crystal	symmetry	system	functional	average volume per atom [Å³ per atom]	expt.
InSnSb	P3m1	-	PBEsol+D3(BJ)	26.7	-
monoclinic NiP2	C2/c	-	PET-OMAD-S (machine-learned potential)	14.4	volume = 14.59 Å³/atom (diffraction)
Na2InBi	Cmcm	-	DFT-r2SCAN	29.3	-
cubic TiAl3	-	-	DFT-HSE06	15.5	-
RhPdCuAl	F-43m	+2% biaxial strain in the (111) plane	DFT-r2SCAN	13.6	-
HfAu3S4	P-43m	-	DFT-PBEsol	25.4	-
TiZr2S2Se4	C2/m	(010) biaxial strain, ε = +2.25%	r2SCAN+D3(BJ)	24.3	-
CaIrNiSi2	I-4m2	-	DFT-r2SCAN	15.9	-